Simulation summary

With r2SCAN, we obtain for Cu3Y2CaSi3(106) surface (Amm2) a surface energy per unit area of 1.2 J/m2.
Calculations on YAuGe (P63mc) with PBE yield a formation energy from the elements of -0.9 eV/atom.
Calculations on Pt2SmB2C (I4/mmm) (compare: mixture) with RPBE against the same mixture yield an E_RPBE(compound) − E_RPBE(competing-phase mixture) of 56 meV per atom.
Calculations on ThO2 (Fm-3m) with r2SCAN yield a magnetization M of 0.0 Bohr magnetons per atom.
With our DFT code (PBEsol), we obtain for Si: silicon with 2 O and 2 P added, and 2 Si removed, in charge state +1, structure 6108bf an energy difference ΔE with respect to the starting configuration of 0.03 eV.
Calculations on HfBrCl (P-3m1) with HSE06+D3 yield a theoretical minimum direct band gap of 2.14 eV, a ρ of 7.59 g/cm³ and an energy relative to competing phases of 23 meV per atom.
With r2SCAN, we obtain for LiSbO3 (R-3) a ρ of 5.18 g/cm³, an energy relative to competing phases of 30 meV per atom and a cohesion energy of 4.35 eV/atom.
With HSE06, we obtain for CaZrV2O8 (I-4m2) a theoretical minimum direct band gap of 3.98 eV.
With r2SCAN+rVV10, we obtain for Zr3ThTe (I4/mmm) a formation energy from the elements of -0.5 eV/atom.
With our DFT code (PBEsol), we obtain for Ge: germanium with 2 O and 1 Si added, structure 54a214 an energy difference ΔE with respect to the starting configuration of -0.72 eV.
With r2SCAN, we obtain for xenotime ErPO4 an average volume per atom of 12 Å³/atom. Experimentally, it has a volume of 11.73 Å³/atom (diffraction).
With HSE06, we obtain for UO6S (P-1) a theoretical minimum direct band gap of 4.45 eV.
With r2SCAN+rVV10, we obtain for NaN3 (R-3m) a magnetization M of 0.0 Bohr magnetons per atom.
Calculations on sodium-doped SnS with a dopant concentration of 10^18.1 cm⁻³, annealed at 350 °C after growth at 350 °C, an anion share of 1 and a hydrogen partial pressure of 10^−4 bar with VASP (PBEsol with hybrid band edges) (remark: hydrogen from H2 or its compound with the anion, whichever gives it the lower chemical potential) yield a common logarithm of the number of holes per cubic centimeter of 18.65, a log₁₀ of the solubility C_sol in cm⁻³ of 19.86 and a μ − μ_sat of -0.395 eV.
With RPBE, we obtain for OsLuGe(11-21) surface (P-62m) (remark: on the LuGe side of (11−21), nearest to Os) a DFT-RPBE N2 dissociation barrier starting from the gas-phase molecule of 0.62 eV, a RPBE energy barrier for N2 dissociation from the molecularly adsorbed state of 1.03 eV, a N2 dissociation TS energy (RPBE) of 0.62 eV and a RPBE dissociative adsorption energy of N2 (adjacent fragments) of -0.36 eV.
Calculations on germanium containing 10^20.12 gallium atoms per cm³ and grown at 600 °C with VASP (PBEsol with hybrid band edges) (remark: in holes, at the solubility limit) yield a log₁₀(doping limit/cm⁻³) of 20.39.
With r2SCAN, we obtain for MoP2 (Cmc21) a theoretical VBM–CBM gap of 0.0 eV. In the lab, it shows a band gap of 0 eV (orthorhombic Cmc21, metallic, no gap).
Calculations on ATO-framework SiO2 at T = 355 K and P = 0.8 bar (single-component Xe) with VASP (rev-vdW-DF2) yield an intracrystalline diffusion barrier of 0.601 RT and a log10 of the Henry's law constant in mmol/(g bar) of 1.13.
With HSE06, we obtain for SnYSbO6 (Pna21) a theoretical minimum direct band gap of 4.23 eV.
Calculations on sulvanite-type TaCu3Se4 (P-43m) with r2SCAN yield a ρ of 6.27 g/cm³, an energy relative to competing phases of -90 meV per atom and a cohesion energy of 4.32 eV/atom.
With r2SCAN, we obtain for MgH2Se2O6 (P21/c) a ρ of 3.51 g/cm³, an energy relative to competing phases of -2 meV per atom and a cohesion energy of 3.91 eV/atom.
With our DFT code (LDA, charged gate), we obtain for F/Ge2Si4/CH3 at an electron density of 1.2×10¹³ cm⁻² a Stark shift of the band gap of 185 meV and a capacitive equivalent thickness of 1.97 nm.
Calculations on Sc3Te4I (Cm) with r2SCAN+rVV10 yield a ρ of 5.12 g/cm³, an energy relative to competing phases of 35 meV per atom and a cohesion energy of 4.42 eV/atom.
Calculations on PbLi2Cl6(0001) surface (P-31m) with r2SCAN+rVV10 yield an ionisation potential from a semi-local functional of 8.38 eV and a semilocal electron affinity χ = E_vac − EC of 6.48 eV.
Calculations on RuZrSb(111) surface (F-43m) with RPBE yield a carbon adsorption energy calculated with the RPBE functional of 2.27 eV.
With r2SCAN, we obtain for Ni12KB6(01-12) surface (R-3m) (spin polarisation off) a surface energy per unit area of 2.1 J/m2.
Calculations on PdCa2H4 (I4/mmm) with r2SCAN+rVV10 yield a formation energy from the elements of -0.6 eV/atom.
With PBEsol, we obtain for the cation-first GaInAsSb/In4As3Sb interface with In4As3Sb under −1% strain an absolute barrier strain of 0.633 %.
Calculations on IrAc(010) surface (Cmcm) with r2SCAN+rVV10 yield an electron work function of 2.5 eV.
Calculations on BaNaSb (P63/mmc) with HSE06 yield a theoretical VBM–CBM gap of 0.8 eV.
With our DFT code and PySCF (periodic CASCI), we obtain for the Cr(III) impurity center in a Rb2NaAlF6 host a ²E energy above the ground state of 1.953 eV, a Stokes shift of the ⁴T_2 band of 0.396 eV and an emission energy Eem of 1.462 eV.
Calculations on KZr3Se4 (P-6m2) with r2SCAN yield a formation energy from the elements of -1.5 eV/atom.